First-principles data

| Formula | Symmetry | Method | Volume per atom [Å^3/atom] | experimental value |
|---|---|---|---|---|
| orthorhombic Al₂InAs₃ | Cmc2₁, No. 36 | PET-OMat-S (machine-learned potential) | 25.3 | - |
| monoclinic CoPdNi | C2/m, No. 12 | r²SCAN | 12.2 | - |
| hexagonal ZrNiGe | P6₃mc, No. 186 | SevenNet-0 (machine-learned potential) | 16.1 | - |
| hexagonal TaRh₃ | P6₃/mmc, No. 194 | HSEsol | 13.9 | TaRh3 (Pm-3m): volume = 14.38 Å³/atom (diffraction) |
| orthorhombic LuScMn₂Ru₂Si₄ | C222, No. 21 | HSE06 | 15.7 | - |
| tetragonal Ag₄Al₃ | I4/mmm, No. 139 | PBEsol | 16.2 | - |
| orthorhombic InGa₄ScN₆ | Pmm2, No. 25 | HSE06 | 12.5 | - |
| orthorhombic Cu₂TiSeTe₂ | Cmc2₁, No. 36 | r²SCAN | 21.6 | - |
| tetragonal TmFe₂Si₂ | I4/mmm, No. 139 | MACE-MPA-0 (machine-learned potential) | 14.7 | - |
| tetragonal La₂Pt₄AgGa₃ | P-4m2, No. 115 | PET-OMat-S (machine-learned potential) | 20.1 | - |
| monoclinic Au₈CuSn₂ | C2/m, No. 12 | PET-OMat-S (machine-learned potential) | 19.3 | - |
| monoclinic Ti₂CuAl | P2₁/m, No. 11 | r²SCAN | 15.2 | - |